Experiment gives HgS (F-43m) a volume of 25.05 Å³/atom (diffraction). Within PET-OMat-S (machine-learned potential), beta-HgS (No. 216) is found to have a mean atomic volume of 27.0 Å³/atom. Within MACE-MPA-0 (machine-learned potential), ScIn₂AlO₆ (No. 8) is found to have a mean atomic volume of 12.2 Å³/atom.